DFT results

Within r2SCAN, the magnesium lead bromide MgPb2Br6 in P-31m is found to have a volume of 32.6 Å³/atom. the iron chromium silicide FeCrSi2 in P21 was studied in MACE-MPA-0 (machine-learned potential), where its volume equals 11.8 Å³/atom. rock-salt aluminium arsenide was studied in r2SCAN, where its volume equals 18.2 Å³/atom. When AlAs (F-43m) is measured, the volume is 22.67 Å³/atom (diffraction). Within PET-MAD-S 1.6 (machine-learned potential), the Nb-Mo compound Nb2Mo3 in I4/mmm is found to have a volume of 16.6 Å³/atom. Within SevenNet-l3i5 (machine-learned potential), NaCl-type strontium monoselenide is found to have a volume of 31.3 Å³/atom. Experimentally, it has a volume of 30.23 Å³/atom (diffraction). ordered Mg0.4Cd0.6Se0.2Te0.8 in Cm was studied in SevenNet-l3i5 (machine-learned potential), where its volume equals 34.1 Å³/atom. Si2CGe in Pmn21 was studied in PBE, where its volume equals 15.0 Å³/atom. Al4B4N4AsP3 in P-6m2 was studied in MACE-MPA-0+D3(BJ) (machine-learned potential) (remark: doubtful: it relaxed to a cell whose proportions differ from the given one's by over 8%), where its volume equals 13.1 Å³/atom. Within rev-vdW-DF2, ordered Ta0.5Nb0.5WSe4 in Pmm2 is found to have a volume of 21.3 Å³/atom. Within LDA, Ge2SiC in R3m is found to have a volume of 15.9 Å³/atom. Na3LiCl4 in P-43m was studied in r2SCAN+D3(BJ), where its volume equals 26.4 Å³/atom. the zirconium vanadium carbide ZrVC2 in R-3m was studied in PBEsol, where its volume equals 10.6 Å³/atom. Within SevenNet-0 (machine-learned potential), ordered Cs6OBr2.5Cl1.5 in R32 is found to have a volume of 44.0 Å³/atom. the Ni-Cu compound NiCu4 in C2/m was studied in LDA, where its volume equals 10.7 Å³/atom. the barium strontium silicide Ba2SrSi6 in P-3m1 was studied in PBEsol, where its volume equals 23.9 Å³/atom. Within SevenNet-0 (machine-learned potential), SnSiGe2O8 in P-1 is found to have a volume of 10.0 Å³/atom.